Rh3SnB [P4/mbm]
functional: r2SCAN, at 300 K with vibrations
volume at 300 K with vibrations by r2SCAN: 14.06 Å³ per atom

Zr4Cu3(001) surface [I4/mmm], slab: large
functional: r²SCAN
adsorption energy of H by r2SCAN: -0.90 eV

Zr32N33 [P-43m], spin-restricted
functional: r²SCAN
volume: 12.1 Å³ per atom

Dy3S2Cl5(010) surface [Pnma]
functional: r2SCAN+rVV10
remark: 4f levels left out
ionization potential: 7.37 eV

Mg2VN3(010) surface [Cmc21]
functional: r2SCAN+rVV10
surface energy: 1.88 J/m²

SnGeO4 [Cmmm], interstitial Br (Br(i))
functional: the study of a defect (r2SCAN, against HSE06's band edges)
defect's formation energy in mid-gap, under the growth that favours it: 8.16 eV
interstitial's formation energy in mid-gap, from its element: 7.08 eV

BaSr3Sb2O [I4mm], (107) surface
functional: r2SCAN+rVV10
remark: may be polar
surface energy: 0.83 J/m²

Hf2ZrGe2 [P4/mbm]
functional: r²SCAN
volume: 18.9 Å³ per atom

Hf2Mn3Ir(10-17) surface [R-3m]
functional: r²SCAN
surface energy: 2.41 J/m²

CaAl2O4 [P21]
functional: r2SCAN+rVV10
computed band gap: 4.97 eV

CuZn2GaTe4 [I-42m]
functional: HSE06
computed least direct gap: 1.77 eV

KRuO4 [I41/a]
functional: r²SCAN
shear modulus: 12 GPa
Young's modulus: 31 GPa

NiPdGe(112) surface [Pnma], spin-restricted
functional: r²SCAN
work function: 4.86 eV

Sr2PBr [R-3m]
functional: r2SCAN+rVV10
net magnetic moment: 0.00 μB per atom

GeSb4Se7 [P-3m1]
functional: r2SCAN+rVV10
bulk modulus: 38 GPa

Ba4Mn3O10 [Cmce]
functional: HSE06
largest atomic moment: 2.55 μB
magnetisation: 0.00 T
lead of parallel spins over the best other order: -26 meV per magnetic atom
experiment: ordered moment = 2.23 μB (orthorhombic, zigzag chains of face-sharing trimers, powder, for Mn, neutron diffraction)

Sc4BS3 [Cmmm]
functional: r2SCAN+rVV10
bulk modulus: 107 GPa

Y3Cu9Al2(011) surface [Immm]
functional: r²SCAN
work function: 3.95 eV

Ba12CaAu7(11-20) surface [R-3]
functional: r²SCAN
surface energy: 0.38 J/m²

MgTa2O6(111) surface [Pbcn]
functional: r²SCAN
surface energy: 1.36 J/m²

PrNi2Ge2 [I4/mmm]
functional: r²SCAN
density: 7.93 g/cm³
energy above competing phases: -48 meV/atom
states at Fermi level: 0.68 per eV per atom

BaMn3O6 [Pnma]
functional: r²SCAN
computed band gap: 0.73 eV

La3Pt5 [P-62m]
functional: r²SCAN
computed band gap: 0.00 eV

AgMgGaSe3 [C2221]
functional: r2SCAN+rVV10
volume: 24.9 Å³ per atom

MoTeS [R3m]
functional: r2SCAN+rVV10
net magnetic moment: 0.00 μB per atom

Lu2Ir3Si [R-3m]
functional: r2SCAN, from the Fermi surface
mean plasma frequency: 4.29 eV

orthorhombic YAlO3
functional: r²SCAN
bulk modulus: 210 GPa
experiment: bulk modulus = 192 GPa (GdFeO3-type perovskite, isothermal, from high-pressure compression)

Zr2CrFe3 [Amm2]
functional: r²SCAN
remark: 34% if the elements aren't told apart
share of the equilibrium shape on its main form of face: 22 %

Mg3MnO4 [I4/mmm]
functional: r2SCAN+U
bulk modulus: 163 GPa

Pb4SnTeS4(10-17) surface [R3m]
functional: r2SCAN+rVV10
surface energy: 0.38 J/m²

RbCdBr3(001) surface [Pnma]
functional: r2SCAN+rVV10
surface energy: 0.36 J/m²

ZnAlPSe [R3m]
functional: r²SCAN
density: 3.91 g/cm³
energy above competing phases: 9 meV/atom
cohesive energy: 3.53 eV/atom